DFT results

Formula  Symmetry  Case  Functional  Remark  Result  experiment
(001) titanium dioxide surface  No. 62  film 9.0 angstroms in thickness  r2SCAN  -  ionization energy 6.92 eV  TiO2 (P42/mnm): ionisation energy 7.57 eV (single crystal, (001) face, UPS work function plus XPS valence-band edge)
TiZrO4  No. 7  -  PBEsol0  -  calculated band gap 5.23 eV  TiZrO4 (alloy, Pbcn): band gap 3.65 eV (diffuse reflectance at room temperature)
(110) Nb2Cr2CN surface  No. 99  film 4.3 angstroms in thickness  LDA  doubtful  mean distance to the nearest neighbour 2.019 Å; distance between the film's outermost nuclei 2.494 Å; shortest distance between two atoms 1.955 Å  -
TaNbS4  P63/mmc  neutral S vacancy (next to 3 Nb), 36-atom cell, from the pure elements  PBE+D3(BJ)  -  formation energy 2.45 eV  -
(11-20) WC-type tantalum nitride surface  -  film 5.9 angstroms in thickness  PBEsol  -  work function 4.44 eV  TaN (phase not stated): work function 4.3 eV (film, approximate, gate metal)
YNi2Si2  I4/mmm  In substituting for Si, 1 in 10  PW91  -  density of states within about 0.4 eV of the Fermi level 0.582 states/eV per atom  -
CaMg2As2  P-3m1  neutral Ca-on-Mg antisite, 30-atom cell, from the pure elements  PBE  -  formation energy -0.20 eV  -
Pb2TiSnO6  No. 25  -  PBE  -  lattice constant a 4.034 Å; lattice constant b 8.003 Å; lattice constant c 4.277 Å  -
(11-20) Au2AgSn surface  No. 187  film 4.2 angstroms in thickness  PET-OMAD-S (machine-learned potential)  -  surface energy 0.78 J/m2  -
(010) GeSiO4 surface  No. 18  film 9.4 angstroms in thickness  PBEsol  doubtful: it includes the strain energy of another functional's geometry  surface energy 1.26 J/m2  -
W2Se3S  No. 8  -  PBE+D3(BJ)  -  lattice constant a 11.26 Å; lattice constant b 6.499 Å; lattice constant c 7.344 Å; density 9.122 g/cm³; mean distance to the nearest neighbour 2.469 Å; β of the conventional cell 120.4 °  -
AgAl5  P2/m  -  LDA  -  density of states within about 0.2 eV of the Fermi level 0.362 states/eV per atom  -
NbP2  C2/m  -  PET-MAD-S 1.6 (machine-learned potential)  -  volume 16.1 Å³/atom  -
Co4GeSi3  R3  neutral Co vacancy (next to 6 Co, 1 Ge and 6 Si), 32-atom cell, from the pure elements  PET-OMat-S (machine-learned potential)  -  formation energy 1.39 eV  -
zinc blende gallium arsenide  No. 216  -  HSE06  -  calculated widest gap near the Fermi level 1.081 eV; calculated gap between filled and empty levels 1.081 eV  band gap 1.5 eV (zincblende)
TiNiSi2  Pmn21  (100) surface, 9.5 Å film  SevenNet-l3i5 (machine-learned potential)  -  surface energy 1.28 J/m2  -
MgPb2  P-6m2  Sb substituting for Pb (next to 6 Mg and 6 Pb), 1 in 16  LDA  -  substitution energy 0.14 eV  -
(110) B2 ruthenium aluminide surface  -  film 4.2 angstroms in thickness  PBE  -  surface energy 2.37 J/m2  -
(110) TaVRu2 surface  No. 123  film 6.2 angstroms in thickness  PBEsol  -  calculated band gap 0.00 eV  -
Ag3Cu3In2  No. 25  point defect Cd_In (site 2 of 2), 25% Cd doping  PBE+D3  -  density of states within about 0.4 eV of the Fermi level 0.293 states/eV per atom  -
rutile ZnF2  P42/mnm  -  PBE  -  calculated smallest direct gap 3.475 eV  band gap 7.0 eV
(11-20) CdHgZn2S4 surface  No. 156  film 10.0 angstroms in thickness  PBE  -  mean distance to the nearest neighbour 2.390 Å; distance between the film's outermost nuclei 8.828 Å; shortest distance between two atoms 2.265 Å  -
(100) CoNiSi2 surface  No. 31  film 9.5 angstroms in thickness  PW91  doubtful: it includes the strain energy of another functional's geometry  surface energy 1.95 J/m2  -
Sr2TiSnO6  No. 87  point defect Ga_Sn, on 1 of 4 sublattice sites  PBE  -  lattice constant a 5.645 Å; lattice constant c 8.059 Å; mean distance from the doped site to its 6 nearest neighbours 2.030 Å; change in volume per atom -1.073 %  -
4H-SnS2  P63mc  sheet, 5 layers  HSE06@PBE  -  calculated smallest direct gap 2.288 eV  bulk SnS2 (CdI2 type (C6), P-3m1): smallest direct gap 2.88 eV (direct transition, optical absorption)
rock salt hafnium nitride  -  -  HSE03  -  calculated band gap 0.00 eV  band gap 0 eV (a metal, no gap)
SnMoS4  P-6m2  V substituting for Mo, 1 in 4  PBE  doubtful: it includes the strain energy of another functional's geometry  substitution energy -0.13 eV  -
(010) Sn2PbSi surface  No. 11  film 4.4 angstroms in thickness  PBEsol  -  surface energy 0.44 J/m2  -
YIn2GaN4  No. 8  neutral point defect Ga_Y, 32-atom cell, chemical potentials of the pure elements  MACE-MPA-0+D3(BJ) (machine-learned potential)  -  formation energy 1.91 eV  -
Sb2SeTe2  No. 6  -  HSE06@PBE  doubtful: the gap is so narrow that the bands may be crossed or inverted  calculated band gap 0.05 eV  Sb2SeTe2 (R-3m): band gap 0.34 eV (296 K, optical transmission)
InAlPAs  R3m  (11-20) surface, 10.3 Å film  HSE06@PBE  -  ionization energy 5.52 eV  -
(001) rutile germanium dioxide surface  -  film 7.2 angstroms in thickness  LDA  -  ionization energy 7.30 eV  -